Computed values

At the r2SCAN+U level, monoclinic Ba2W3O10 (C2/m, No. 12) shows a calculated band gap of 1.22 eV.

At the r2SCAN meta-GGA level, orthorhombic NaGaO2 (sodium gallate) (Pna21, No. 33) shows a calculated band gap of 3.56 eV.

According to r2SCAN+rVV10, portlandite (slaked lime) has a calculated band gap of 4.91 eV.

According to r2SCAN meta-GGA, CaMg3O4 (Cmmm) has a calculated band gap of 4.97 eV.

At the r2SCAN meta-GGA level, orthorhombic Y2FeC4 (Ibam, No. 72) shows a calculated band gap of 0.00 eV. As measured, it has a band gap of 0 eV (a metal, no gap).

According to r2SCAN meta-GGA, UTiNb2O10 (Fddd) has a calculated band gap of 2.51 eV.

At the r2SCAN meta-GGA level, orthorhombic BaNi2P4 shows a calculated band gap of 0.00 eV.

At the r2SCAN+rVV10 level, monoclinic NiPS3 (nickel phosphorus trisulfide) (C2/m, No. 12) shows a calculated band gap of 1.54 eV. In the lab, it shows a band gap of 1.6 eV (monoclinic, approximate).

At the r2SCAN meta-GGA level, monoclinic ScGa3N4 (Cm, No. 8) shows a calculated band gap of 2.58 eV.

According to r2SCAN meta-GGA, rock-salt LuS (Fm-3m) has a calculated band gap of 0.00 eV.

At the r2SCAN meta-GGA level, ZrCuSiAs-type LaZnAsO shows a calculated band gap of 0.88 eV. When it is measured, the band gap is 1.5 eV (tetragonal ZrCuSiAs-type, quoted from earlier work).

At the r2SCAN meta-GGA level, 14H-SiC (P3m1) shows a calculated band gap of 2.17 eV. When SiC (6H) is measured, the band gap is 3.03 eV (indirect; same value listed for 0 K and room temperature).

At the r2SCAN+rVV10 level, cubic Ga4BiAs3 (P-43m, No. 215) shows a calculated band gap of 0.00 eV.

According to r2SCAN meta-GGA, CsAlSiO4 (Pna21) has a calculated band gap of 5.38 eV.

At the r2SCAN meta-GGA level, La2WO6 (Pmn21) shows a calculated band gap of 3.31 eV.

According to r2SCAN+U, tetragonal Sr2MnMoO6 (I4/m, No. 87) has a calculated band gap of 0.76 eV.

At the r2SCAN meta-GGA level, BaRhF6 (R-3) shows a calculated band gap of 0.50 eV.

According to r2SCAN+U, orthorhombic KFeCl3 (Pnma, No. 62) has a calculated band gap of 3.39 eV.

At the r2SCAN meta-GGA level, orthorhombic Hf2ZrN4 (Cmcm, No. 63) shows a calculated band gap of 0.25 eV.

At the r2SCAN+U level, triclinic BaVO3 (P1, No. 1) shows a calculated band gap of 0.69 eV.

At the r2SCAN+U level, monoclinic NaCr3O8 (C2/m, No. 12) shows a calculated band gap of 1.92 eV.

At the r2SCAN meta-GGA level, LaF3 (P63/mmc) shows a calculated band gap of 6.76 eV. Measurements on LaF3 (P-3c1) find a band gap of 10.0 eV (approximate).

At the r2SCAN+U level, rhombohedral ZnMn3Fe8O16 (R3m, No. 160) shows a calculated band gap of 1.13 eV.

According to r2SCAN meta-GGA, monoclinic NaPr2RuO6 (P21/c, No. 14) (remark: 4f levels left out) has a calculated band gap of 1.48 eV.